| Crystal | Symmetry | Functional | Remark | Result | experimental value |
|---|---|---|---|---|---|
| CsCl-type LuPd | Pm-3m | optB88-vdW | - | a 3.429 angstrom | a = 3.422 Å (diffraction) |
| ferroelectric NNaO2 | - | PBE0 | - | a 3.592 angstrom; b 5.401 angstrom; cell length c 5.566 angstrom | a = 3.665, b = 5.358, c = 5.67 Å (diffraction, on the paper's own axes) |
| half-Heusler HfPtSn | - | r²SCAN+D4 | - | a 6.332 angstrom | a = 6.31 Å (diffraction) |
| CoLi3MnNiO6 | #5 | r²SCAN+D4 | - | a 4.940 angstrom; b 8.525 angstrom; cell length c 4.980 angstrom; unit cell parameter beta 109.42 degrees | - |
| F6Li2Zr | #162 | DFT-LDA | - | a 4.851 angstrom; cell length c 4.560 angstrom | a = 4.97, c = 4.66 Å |
| 2H-GaS | - | B3LYP | it relaxed far from the starting structure | a 3.673 angstrom; cell length c 22.362 angstrom | a = 3.59 Å |
| rock-salt MnO | Fm-3m | DFT (r2SCAN) | - | a 4.416 angstrom | a = 4.445 Å (NaCl type, defective or distorted structure) |
| Mn3Sn | #194 | vdW-DF-cx | - | a 5.415 angstrom; cell length c 4.312 angstrom | a = 5.665, c = 4.533 Å (Ni3Sn (D0_19) type, Mn-saturated at 490-640 C, X-ray diffraction) |
| calcite-type BO3V | - | optB88-vdW | - | a 4.632 angstrom; cell length c 14.539 angstrom | a = 4.573, c = 14.32 Å (diffraction) |
| C15 HfZn2 | Fd-3m | rev-vdW-DF2 | - | a 7.286 angstrom | a = 7.32 Å (experimental value quoted from Drašner and Blažina) |
| B3NaO5 | #14 | revPBE+D3 | - | a 8.980 angstrom; b 11.130 angstrom; cell length c 12.204 angstrom; unit cell parameter beta 89.50 degrees | - |
| NaClO3 | P213 | LAK | - | a 6.459 angstrom | a = 6.55 Å (NaClO3 type) |